Calculated properties

formula  symmetry  case  theory  remark  result  experiment
polar orthorhombic (Pca21) HfO2 with Ce on 12.5% of the cation sites  -  (111) film at +2% biaxial strain, one quasi-random Hf28Ce4O64 cell  r2SCAN+rVV10  not checked against measurements  a 5.318 Å; unit-cell parameter b 5.118 Å; c-axis lattice parameter 5.141 Å  -
wurtzite Al$_{0.67}$Sc$_{0.33}$N doped with 8.33% La on the cation sites  -  film orientation (0001), -3% biaxial strain, Al$_{28}$Sc$_{16}$La$_4$N$_{48}$ simulation cell, one quasi-random structure  DFT (PBEsol)  not checked against measurements  a 3.233 Å; c-axis lattice parameter 5.248 Å  -
rock salt Al0.75Sc0.25N with B on 8.33% of the cation sites  -  stress-free, one quasi-random Al32Sc12B4N48 cell  DFT (PBEsol)  not checked against measurements  a 4.181 Å  -
SrTiO$_3$ (perovskite, 4 f.u. cell, 1 Zr in place of Ti)  -  P1 film in (001) orientation, strained +3% along both in-plane directions, a ≤ b in the pseudocubic basis  DFT-LDA  not checked against measurements; for one orientation of the dopants  lattice constant a 4.025 Å; b lattice parameter 4.025 Å; c-axis lattice constant 3.820 Å; cell volume per formula unit 61.90 Å³; average bond angle at the anions bridging octahedra 163.1 °; maximum lattice angle deviation from 90° 0.1 °  -
wurtzite Al0.67Sc0.33N with Ga on 8.33% of the cation sites  -  (0001) film at -2% biaxial strain, one quasi-random Al28Sc16Ga4N48 cell  r2SCAN+rVV10  not checked against measurements  a 3.201 Å; c-axis lattice parameter 5.138 Å  -
silicon-doped rocksalt AlN, dopant site fraction 6.25%, compensating cation-vacancy site fraction 2.08%  -  stress-free, Al$_{44}$Si$_3$N$_{48}$ SQS supercell, one configuration  r2SCAN+rVV10  not checked against measurements  a 4.024 Å  -
polar o-HfO$_2$ with 12.5% of the cations replaced by Pr and 3.12% of the O sites left vacant as compensation  -  stress-free, Hf$_{28}$Pr$_4$O$_{62}$ SQS supercell, one configuration  HSE06 hybrid DFT  not checked against measurements; the polar phase is strongly distorted  a 5.256 Å; unit-cell parameter b 5.108 Å; c-axis lattice parameter 5.162 Å  -
C15 Al$_2$Sc  Fd$\bar{3}$m  -  RPBE  -  lattice constant a 7.648 Å  a = 7.579 Å (MgCu2 type)
wurtzite AlN doped with 33.3% Sc on the cation sites  -  film orientation (0001), +2% biaxial strain, Al$_{32}$Sc$_{16}$N$_{48}$ simulation cell, one quasi-random structure  r2SCAN+rVV10  not checked against measurements  a 3.327 Å; c-axis lattice parameter 4.855 Å  -
wurtzite GaN doped with 16.7% In on the cation sites  -  stress-free, Ga$_{40}$In$_8$N$_{48}$ SQS supercell, one configuration  r2SCAN meta-GGA  not checked against measurements  a 3.244 Å; c-axis lattice parameter 5.272 Å  -
LuRuGe  Pnma  axes b < a < c  r2SCAN meta-GGA  -  lattice constant a 6.881 Å; b-axis lattice constant 4.314 Å; c-axis lattice parameter 7.196 Å  a = 6.871, b = 4.259, c = 7.305 Å (diffraction, on the paper's own axes)
polar orthorhombic (Pca21) HfO2 with La on 6.25% of the cation sites, compensating vacancies on 1.56% of the O sites and uncompensated vacancies on 3.12% of the O sites  -  stress-free, one quasi-random Hf30La2O61 cell  DFT (PBEsol)  not checked against measurements  a 5.247 Å; unit-cell parameter b 5.032 Å; c-axis lattice parameter 5.074 Å  -